Task: estimate the MACE-MPA-0+D3(BJ) (machine-learned potential) result for AlN (at 10 GPa).
Answer: compression modulus 231 GPa
In experiments on AlN (wurtzite, P63mc), the bulk modulus is 208 GPa (powder, high-pressure XRD).

Q: What does PET-OMat-S (machine-learned potential) give for CuGeSTe (space group R3m)?
A: The compression modulus is 67 GPa.

Q: What does DFT-PBE give for Cd2Zn2SeTe3 (space group R3m)?
A: The compression modulus is 41 GPa.

Q: What does SevenNet-l3i5 (machine-learned potential) give for MnBeSeS (space group Pmm2) (remark: not the ground state)?
A: The compression modulus is 77 GPa.

Q: What does CHGNet 0.3.0+D3(BJ) (machine-learned potential) give for ZnCdSSe (space group P3m1) (on the lattice of HgZnSSe)?
A: The compression modulus is 51 GPa.

Q: What does PET-OMat-S (machine-learned potential) give for rock-salt NbC (space group Fm-3m)?
A: The compression modulus is 284 GPa.
In experiments on NbC (Fm-3m), the bulk modulus is 300 GPa (ultrasonic).

Task: estimate the MACE-MPA-0 (machine-learned potential) result for rock-salt SrO (space group Fm-3m).
Answer: compression modulus 86 GPa
Experimentally, it has a bulk modulus of 88 GPa (ultrasonics).

Task: estimate the PET-OMat-S (machine-learned potential) result for BaK3Se2I (space group P4/mmm).
Answer: compression modulus 19 GPa

Q: What does DFT-PBE give for HfZr3O8 (space group Pmm2)?
A: The compression modulus is 167 GPa.

Task: estimate the DFT-PBE result for RuNbO4 (space group Cmmm).
Answer: compression modulus 228 GPa

Task: estimate the MACE-MPA-0 (machine-learned potential) result for VNb4AlN6 (space group P3m1).
Answer: compression modulus 278 GPa

Q: What does PET-OMat-S (machine-learned potential) give for GaYN2 (space group P4/mmm)?
A: The compression modulus is 146 GPa.